HSE gives CrCs<sub>2</sub>O<sub>4</sub> (space group Pnma) a lattice constant a of 8.506 Å, a lattice constant b of 6.358 Å and a lattice constant c of 11.361 Å. Measurements on CrCs2O4 (Pnma) find a = 8.363, b = 6.226, c = 11.135 Å (diffraction, on the paper's own axes).
revPBE+D3 gives post-perovskite CaO<sub>3</sub>Pt a lattice constant a of 3.155 Å, a lattice constant b of 9.861 Å and a lattice constant c of 7.371 Å. In experiments on it, a = 3.126, b = 9.92, c = 7.351 Å (diffraction, on the paper's own axes).
r²SCAN gives AsKSe<sub>2</sub> (space group Cc) a lattice constant a of 7.841 Å, a lattice constant b of 10.750 Å, a lattice constant c of 12.761 Å and a cell angle β of 108.08 degrees.
vdW-DF2 predicts that GdIn<sub>3</sub> (space group Pm-3m) has a lattice constant a of 4.855 Å. In experiments on it, a = 4.606 Å (powder, 297 K, X-ray diffraction).
BEEF-vdW predicts that C15 V<sub>2</sub>Zr has a lattice constant a of 7.365 Å. Measurements on it find a = 7.438 Å (C15, X-ray diffraction).
HSE06+D3 predicts that FeBr2 (space group P-3m1) (remark: D3 may have made this false) has a lattice constant a of 3.731 Å and a lattice constant c of 6.086 Å. In the lab, it shows a = 3.74 Å (CdI2 type).
B3LYP predicts that PbTaSe2 (space group P-6m2) has a lattice constant a of 3.528 Å and a lattice constant c of 9.532 Å. In experiments on it, a = 3.45, c = 9.35 Å (alpha phase, hexagonal, X-ray diffraction).
HSEsol predicts that fluorite-type LaH2 (space group Fm-3m) has a lattice constant a of 5.611 Å. Experiment gives it a = 5.646 Å (diffraction).
LAK predicts that Cl<sub>4</sub>CuRb<sub>2</sub> (space group Cmce) has a lattice constant a of 15.615 Å, a lattice constant b of 7.166 Å and a lattice constant c of 7.163 Å. As measured, it has a = 15.54 Å (295 K, neutron powder diffraction, on the paper's own axes).
r2SCAN+D3 predicts that cotunnite-type CaH<sub>2</sub> has a lattice constant a of 5.838 Å, a lattice constant b of 3.530 Å and a lattice constant c of 6.717 Å. As measured, it has a = 5.97, b = 3.602, c = 6.834 Å (150 K, diffraction, on the paper's own axes).
r²SCAN predicts that Ca3ZrSi2O9 (space group P21/c) has a lattice constant a of 7.374 Å, a lattice constant b of 10.181 Å, a lattice constant c of 10.425 Å and a cell angle β of 91.09 degrees.
r2SCAN+rVV10 gives NaCl-type INa a lattice constant a of 6.397 Å. As measured, INa (Fm-3m) has a = 6.5 Å.
rev-vdW-DF2 predicts that BaIn2O4 (space group P21/c) has a lattice constant a of 10.450 Å, a lattice constant b of 5.875 Å, a lattice constant c of 14.517 Å and a cell angle β of 109.86 degrees.
revPBE predicts that PtHg2 (space group P4/mmm) has a lattice constant a of 4.881 Å and a lattice constant c of 2.988 Å. In experiments on PtHg2 (P4/mmm), a = 4.68, c = 2.91 Å.
optB86b-vdW predicts that NaYbS2 (space group R-3m) has a lattice constant a of 3.921 Å and a lattice constant c of 19.677 Å. Experimentally, it has a = 3.895, c = 19.831 Å (rhombohedral alpha-NaFeO2 delafossite, hexagonal setting, X-ray diffraction).
vdW-DF-cx gives marcasite-type OsSb<sub>2</sub> a lattice constant a of 5.968 Å, a lattice constant b of 6.706 Å and a lattice constant c of 3.213 Å. Experimentally, it has a = 5.938, b = 6.696, c = 3.204 Å (298 K, diffraction, on the paper's own axes).